Simulation summary

- Pb<sub>4</sub>SrS<sub>5</sub> (Immm): DFT (LDA) calculated energy gap 0.73 eV
- RuLaSr<sub>2</sub>O<sub>6</sub> (P-1): WC (remark: not the ground state; doubtful: the gap is so narrow that the bands may be crossed or inverted) calculated energy gap 0.13 eV
- V4Ni (C2/m), on the lattice of V4Rh: AM05 calculated energy gap 0.00 eV
- 1T-titanium(IV) telluride (P-3m1): r2SCAN+SOC calculated energy gap 0.00 eV; vs experiment: band gap = 0 eV (metallic, no gap)
- SrBaLi<sub>2</sub>As<sub>2</sub> (P-3m1), on the lattice of Li2BaSrP2: DFT-HSE06 calculated energy gap 1.53 eV
- GePtO<sub>4</sub> (I4<sub>1</sub>md): r2SCAN+rVV10 calculated energy gap 1.40 eV
- cubic antiperovskite Mg<sub>3</sub>NSb: DFT-r2SCAN calculated energy gap 1.20 eV; vs experiment: Mg3NSb (Pm-3m): smallest direct gap = 1.3 eV (film, 295 K, optical absorption onset)
- Zn<sub>2</sub>MgN<sub>2</sub> (P-3m1): PBEsol+D3 calculated energy gap 0.55 eV
- YInCu2O4 (R-3m), 1 + 1 superlattice: HSEsol calculated energy gap 1.84 eV
- ZnCsAs (C2/m), at 1 GPa: LDA+SOC calculated energy gap 0.88 eV
- Li<sub>2</sub>KSb (Pmmn), on the lattice of KLi2As: TASK calculated energy gap 2.35 eV
- TaKAs<sub>2</sub> (I-42d), +1.6% biaxial strain in the (001) plane, other dimensions held: DFT-HSE06 calculated energy gap 0.91 eV
- Ni<sub>2</sub>SnMg (Fm-3m): LDA (VWN) calculated energy gap 0.00 eV
- CrW<sub>3</sub> (Fm-3m): r2SCAN+SOC calculated energy gap 0.00 eV
- SnGeS4 (Pc): r2SCAN+D3(BJ)-ATM calculated energy gap 2.41 eV
- InGa2Al3P6 (P-4m2), at 0.5 GPa: sX-LDA calculated energy gap 1.84 eV